DFT results

Crystal  Space group  Case  experiment  Method  Result
wurtzite BAs  -  -3% uniaxial strain along [0001]  unstrained BAs (F-43m): volume = 13.63 Å³/atom (diffraction)  GFN1-xTB (tight binding)  volume per atom 13 Å3/atom
HfAuAl  #216  -0.5% biaxial strain in the (001) plane  -  PBEsol on HSE06 bands with spin–orbit coupling  isotropically averaged electron mobility μ_e at 300 K 370.1 cm²/Vs; 300 K electron mobility averaged within the strain plane 362.6 cm²/Vs; electron drift mobility at 300 K, perpendicular to the strain plane 385.2 cm²/Vs
Cs2TaOBrCl4  #107  -  -  DFT-LDA  theoretical E_g^dir 2.186 eV
MoTa2VC3  R3m  -  -  SevenNet-0 (machine-learned potential)  lowest q = 0 optical phonon frequency ν_opt (minus sign if imaginary) 78.06 cm-1